DFT results

NaICl2 (space group R-3m); HSE03; cell volume per atom 32.0 Å³ per atom
HfSb2 (space group I4/mmm, #139); DFT-r2SCAN; cell volume per atom 22.8 Å³ per atom [expt.: HfSb2 (Pnnm): volume 24.00 Å³/atom (diffraction)]
AgHg2BSe2S2 (space group Pmn21); DFT-PBEsol; cell volume per atom 21.8 Å³ per atom
B2 FeSi, -2% equibiaxial strain in (111); LAK; cell volume per atom 10.1 Å³ per atom